DFT results

compound	symmetry	system	expt.	theory	remark	calculated band gap Eg [eV]
(100)-oriented zirconium oxide surface	Pca2_1, #29	8.0 Å film	bulk ZrO2 (P21/c): band gap = 5.5 eV	HSE06@PBE	-	5.62
cristobalite-type boron arsenate	-	-	-	HSE06@PBE	-	6.50
barium gold lead oxide (BaAu2PbO4)	C2/m, #12	(010) surface plane, 9.5 Å film	-	r²SCAN	doubtful: so small a gap may close between the k-points	0.09
rock-salt ScN	Fm-3m	(001) surface, 13.4 Å film	bulk ScN (rock salt, Fm-3m): band gap = 1.2 eV (ARPES)	r²SCAN	-	0.35
Al2NP	P3m1	(11-20) surface, 8.7 Å film	-	SCAN	-	1.50
Na2SbPN4	I-4, #82	-	-	GW (G₀W₀@PBE)	-	3.76
(010)-oriented orthorhombic magnesium silicon nitride surface	-	13.0 Å film	bulk MgSiN2 (wurtzite-type superstructure, orthorhombic, Pna21): band gap = 5.6 eV (powder, X-ray absorption and emission spectroscopy)	HSE06@PBE	-	4.24
(111)-oriented copper surface	-	4.1 Å film	bulk Cu (Fm-3m): band gap = 0 eV (a metal, no gap)	RPBE	-	0.00
SrCsBr2Cl	Pm, #6	-	-	HSE06	-	5.67
ScInGaN3	P3m1	(11-20) surface, 9.5 Å film	-	PBEsol	doubtful: the gap is so narrow that the bands may be crossed or inverted	0.13
Sc2Sb6SeSTe10	-	free-standing 2D crystal	-	PBE	-	0.69
2H β-gallium(II) selenide	-	-	band gap = 2.0 eV	LDA (VWN)	-	0.63
(110)-oriented chalcopyrite zinc germanium diarsenide surface	-	7.9 Å film	bulk ZnGeAs2 (chalcopyrite, I-42d): band gap = 1.15 eV (300 K)	PBE0@PBE	-	1.59
GeSb2SeTe3	R3m, #160	free-standing 2D crystal, 1 layer	-	HSEsol	-	0.41
(100)-oriented zirconium titanate surface	I-4m2, #119	3.9 Å film	bulk ZrTiO4 (alloy, Pbcn): band gap = 3.65 eV (diffuse reflectance at room temperature)	HSE06	-	5.35
(001)-oriented FeB-type NiY surface	Pnma, #62	5.4 Å film	-	PBE	-	0.00